* TiS2 (space group I-42d): DFT (PBEsol) (remark: doubtful) orientationally averaged effective hole mass (harmonic average) 3.391 m₀
* Mo2C (space group P-3m1, trigonal): OFR2 volume per atom 12.4 Å³/atom
* NiTe, sheet, two layers, turned 180°, Te over a deeper Te: DFT (r2SCAN) WF 4.74 eV
* IrRuO4 (space group P21), 2 + 2 superlattice: PBEsol+DMFT computed energy band gap 0.00 eV
* Pt2Pd2Ni2AlGa (space group Pmmm, orthorhombic), superlattice period 2 + 2: OFR2 electronic density of states near the Fermi level (within about 0.4 eV) 0.749 states/eV per atom, spin polarization ratio near the Fermi energy -30.66 %, highest spin moment of any atom 0.513 Bohr magnetons
* Ta2Mo2CoIrRh2 (space group Pmmm, orthorhombic), superlattice period 2 + 2: HSE12 computed energy band gap 0.00 eV
* fluorite-type SnO2 (space group Fm-3m): hybrid DFT (HSE06) volume per atom 10.7 Å³/atom; vs measured: SnO2 (P42/mnm): volume 11.97 Å³/atom (diffraction)
* NbNiPd (space group Pmmn, orthorhombic), superlattice period 2 + 2: DFT (PBEsol) computed energy band gap 0.00 eV
* TaCoNiAl (space group F-43m, cubic), superlattice period 1 + 1: PET-OMat-S (machine-learned potential) volume per atom 13.2 Å³/atom
* Fe2CoPdNi4 (space group P4/mmm, tetragonal), superlattice period 1 + 1: DFT (PBEsol) computed energy band gap 0.00 eV
* CoPdSi2 (space group P21/m), 1 + 1 superlattice: DFT (PBEsol) computed energy band gap 0.00 eV
* YNiPtB2C (space group Cmme, orthorhombic), superlattice period 1 + 1: r²SCAN+rVV10 volume per atom 11.7 Å³/atom
* LaCuZn2Ge (space group Imm2, orthorhombic): SOGGA volume per atom 18.0 Å³/atom
* CrMoCN (space group P-3m1, trigonal): DFT (PBEsol) cell parameter a 2.762 angstrom, unit cell dimension c 10.87 angstrom, ρ_calc 8.043 g cm⁻³, nearest-neighbor distance averaged over all atoms 2.060 angstrom, mean separation ⟨d⟩ between chromium and its 6 closest neighbors 2.025 angstrom
* CuInSeS (space group I212121, orthorhombic), superlattice period 1 + 1: AM05 volume per atom 23.0 Å³/atom
* Cs3Rb3TeSe5 (space group P31m, trigonal), superlattice period 2 + 2: hybrid DFT (HSE06) computed energy band gap 1.86 eV